Simulation summary

PET-MAD-S 1.6 (machine-learned potential) run on InV2 (space group No. 139) finished: V/N = 16 Å3/atom
MS2 run on TiRu5Si4 (space group No. 123) finished: near-Fermi-level density of states (DOS, window half-width ≈ 0.2 eV) = 0.217 states/eV per atom
DFT-r2SCAN run on Ga2Pd2YLa (space group No. 164), on the lattice of LaScPd2Ga2 finished: near-Fermi-level density of states (DOS, window half-width ≈ 0.2 eV) = 0.660 states/eV per atom, intraband plasma frequency ω_p (isotropic average) = 4.198 eV, Drude ħω_p (ab-plane component) = 4.197 eV, intraband plasma energy for polarisation parallel to the c axis = 4.199 eV, product of resistivity and electron mean free path, averaged over directions = 13.55 10⁻¹⁶ Ω m², resistivity–mean free path product in the basal plane = 14.05 10⁻¹⁶ Ω m²
SevenNet-0 (machine-learned potential) run on TiZnO3 (space group No. 2), +1% biaxial strain in the (001) plane finished: elastic strain energy = 1.006 meV/atom, half-trace of the in-plane stress tensor (compression negative) = 1.095 GPa
DFT-r2SCAN run on Pd4VW (space group No. 123) finished: c-axis resistivity scaling figure of merit (ρ_0λ) = 13.46 10⁻¹⁶ Ω m²
HISS run on NiC2N2SeS (space group No. 8) finished: max. atomic spin moment m_s = 1.624 μ_B
DFT (LDA) run on KLuO2 (space group P63/mmc) finished: Debye temperature Θ_D from the average sound velocity = 402.6 K
DFT-PBEsol run on Mg4Se3Te (space group Cm) finished: V/N = 28 Å3/atom
r2SCAN+SOC run on MgIr3 (space group No. 65), on the lattice of Ir3Zn finished: near-Fermi-level density of states (DOS, window half-width ≈ 0.2 eV) = 0.731 states/eV per atom, average Fermi velocity = 4.650 10⁵ m/s
DFT-HSE06 run on Hf2YN3 (space group No. 164), -1% uniaxial strain along [0001] finished: calculated band gap = 0.0 eV
AK13 run on Ba3SiSe3SO (space group No. 8) finished: average high-frequency dielectric constant = 4.118, polarization-averaged long-wavelength refractive index = 2.029
DFT-PBEsol run on Hf3AuAl3Si2 (space group P-62m) finished: near-Fermi-level density of states (DOS, window half-width ≈ 0.2 eV) = 0.538 states/eV per atom, isotropic shear modulus μ (Hill approximation) = 53.08 GPa, VRH Young's modulus = 141.6 GPa, single-crystal elastic constant C11 = 194.0 GPa, single-crystal elastic constant C12 = 124.5 GPa, single-crystal elastic constant C13 = 109.5 GPa
SevenNet-l3i5 (machine-learned potential) run on MgIn2 (space group No. 140) finished: single-crystal elastic constant C44 = 8.38 GPa, Poisson's ratio (Voigt–Reuss–Hill average) = 0.396, longitudinal wave speed c_L in a polycrystal = 2.759 km s⁻¹, transverse wave speed c_T in a polycrystalline solid = 1.144 km s⁻¹, Debye temperature Θ_D from the average sound velocity = 130.8 K
r2SCAN+rVV10 run on SnAs (space group No. 12) (remark: doubtful: it includes the strain energy of another functional's geometry) finished: ΔE_f = -0.1 eV/atom
DFT-PBEsol run on YLi5F8 (space group I-4m2), on the lattice of LaLi5F8 (remark: without LO-TO splitting) finished: maximum zone-center phonon frequency (no LO-TO splitting) = 493 1/cm
PET-OMAD-S (machine-learned potential) run on WRu2Si (space group P4/mmm) finished: single-crystal elastic constant C44 = 150.7 GPa, Poisson's ratio (Voigt–Reuss–Hill average) = 0.294, longitudinal wave speed c_L in a polycrystal = 6.054 km s⁻¹, transverse wave speed c_T in a polycrystalline solid = 3.268 km s⁻¹, Debye temperature Θ_D from the average sound velocity = 457.7 K
DFT-r2SCAN run on ordered Mg0.4Cd0.6S (space group No. 166), +2% biaxial strain in the (10-10) plane, other dimensions held finished: elastic strain energy = 8.805 meV/atom, half-trace of the in-plane stress tensor (compression negative) = 3.488 GPa
DFT-PBEsol run on HgMg5Se4Te2 (space group No. 156) finished: bulk modulus B = 43 GPa
SevenNet-0 (machine-learned potential) run on Mo6TaTi (space group No. 38) finished: ΔE_f = -0.2 eV/atom
PBEsol+D3(BJ) run on Zn2Mg2S3Se (space group No. 6), +1.6% uniaxial strain along [010], other dimensions held finished: elastic strain energy = 1.614 meV/atom, longitudinal stress in uniaxial tension (+) or compression (−) = 1.571 GPa
DFT-r2SCAN run on GaInCu2Se3S (space group No. 1) finished: hole effective mass (harmonic mean over directions) = 0.260 m_0
DFT-PBEsol run on RuZrLiP (space group No. 216) finished: single-crystal elastic constant C44 = 81.94 GPa, Poisson's ratio (Voigt–Reuss–Hill average) = 0.330, longitudinal wave speed c_L in a polycrystal = 6.027 km s⁻¹, transverse wave speed c_T in a polycrystalline solid = 3.037 km s⁻¹, Debye temperature Θ_D from the average sound velocity = 422.5 K
optB88-vdW run on Ga2O3 (space group No. 160), -1% biaxial strain in the (0001) plane finished: elastic strain energy = 2.937 meV/atom, half-trace of the in-plane stress tensor (compression negative) = -4.369 GPa
PET-OMAD-S (machine-learned potential) run on Sn3SiS8 (space group P-4) finished: ΔE_f = -0.4 eV/atom
DFT (LDA) run on SnCd2Cs4Si (space group No. 38) (remark: doubtful: it includes the strain energy of another functional's geometry) finished: ΔE_f = -0.1 eV/atom
DFT-HSE06 run on ordered Ga0.6Al0.4N (space group No. 119) finished: calculated band gap = 3.8 eV [measured: Ga0.6Al0.4N (alloy, wurtzite, P63mc): band gap = 4.22 eV (film, 295 K, optical transmission)]
r2SCAN+SOC run on InAu (space group No. 129) finished: calculated band gap = 0.0 eV [measured: InAu (phase not stated): band gap = 0 eV (a metal, no gap)]
M08-SO run on SnZrHf2Se8 (space group No. 156), +1.2% shear strain between [11-20] and [0001] finished: calculated band gap = 2.9 eV
DFT-r2SCAN run on AgYS2 (space group No. 10) finished: hole effective mass (harmonic mean over directions) = 0.446 m_0
HSE06+D3(BJ) run on ScSeF (space group No. 12) finished: conduction-band effective mass = 0.76 m_0
DFT-PBEsol run on CaBa2SbBr2Cl (space group No. 123) finished: V/N = 39 Å3/atom
DFT-PBEsol run on NaBrF2 (space group No. 194) finished: conduction-band effective mass = 0.81 m_0